Computed values

In the lab, WLaN3 (R3c) shows a band gap of 1.2 eV (powder). DD-r²SCANH with spin-orbit coupling gives rhombohedral WLaN3 a computed VBM–CBM gap of 1.8 eV.
G0W0 with spin-orbit coupling gives cubic cesium sulfide (Cs2S) in Fm-3m a computed VBM–CBM gap of 3.6 eV.
HSE predicts that monoclinic PaLaN2Se in Cm has a computed VBM–CBM gap of 2.5 eV.
HSE gives monoclinic sodium copper oxide (NaCuO2) in C2/m a computed VBM–CBM gap of 2.6 eV.
When YIr2 (Fd-3m) is measured, the band gap is 0 eV (a metal, no gap). r²SCAN predicts that hexagonal intermetallic YIr2 in P6_3/mmc has a computed VBM–CBM gap of 0.0 eV.
HSE gives trigonal sodium zinc scandium sulfide (Na2Zn5Sc2S9) in P3m1 a computed VBM–CBM gap of 2.7 eV.
HSE gives monoclinic Cs2S2O5 in P2_1/m a computed VBM–CBM gap of 4.7 eV.
G0W0 with spin-orbit coupling predicts that cubic potassium tin oxide (K2Sn2O3) in I2_13 has a computed VBM–CBM gap of 2.4 eV.
r²SCAN+D4 gives rhombohedral IrTe6I3 in R-3c a computed VBM–CBM gap of 1.0 eV.
evGW0 gives monoclinic sodium titanium oxide (Na2TiO3) in C2/m a computed VBM–CBM gap of 6.0 eV.
HSE predicts that tetragonal MnCaAsH in P4/nmm has a computed VBM–CBM gap of 1.1 eV.
r²SCAN gives CsAu3 in I41/amd a computed VBM–CBM gap of 0.0 eV.
DD-RSH-CAM with spin-orbit coupling predicts that orthorhombic potassium silver chloride (K3Ag2Cl5) in Imm2 has a computed VBM–CBM gap of 6.3 eV.
In the lab, Cu2Te (phase not stated) shows an optical gap of 1.04 eV (optical). HSE gives trigonal copper telluride (Cu2Te) in P-3m1 a computed VBM–CBM gap of 0.0 eV.
HSE predicts that hexagonal LiBrO3 in P6_3 has a computed VBM–CBM gap of 6.2 eV.
r²SCAN gives KLiF2 in I-42d a computed VBM–CBM gap of 7.4 eV.
HSE gives monoclinic TiLuO3Cl in C2/m a computed VBM–CBM gap of 4.8 eV.
HSE predicts that KHoTi2O6 in Pmn21 (remark: 4f levels left out) has a computed VBM–CBM gap of 3.9 eV.
HSE gives orthorhombic lithium silver oxide (LiAg3O2) in Ibam a computed VBM–CBM gap of 1.8 eV.
r²SCAN+rVV10 predicts that hexagonal cesium potassium antimonide (Cs2KSb) in P6_3/mmc has a computed VBM–CBM gap of 0.6 eV.
HSE gives orthorhombic thallium technetium oxide (TlTcO4) in Pnma a computed VBM–CBM gap of 3.4 eV.
Experimentally, TiS2 (P-3m1) has a band gap of 0.17 eV (1T). vdW-DF3-opt2 gives 1T-TiS2 in P-3m1 a computed VBM–CBM gap of 0.0 eV.
Experiment gives InTlSe2 (I4/mcm) a band gap of 1.2 eV (indirect). HSE predicts that tetragonal InTlSe2 has a computed VBM–CBM gap of 1.2 eV.
When CaSb2O6 (P-31m) is measured, the band gap is 3.6 eV (layered structure). DD-r²SCANH with spin-orbit coupling predicts that rosiaite-type CaSb2O6 has a computed VBM–CBM gap of 6.4 eV.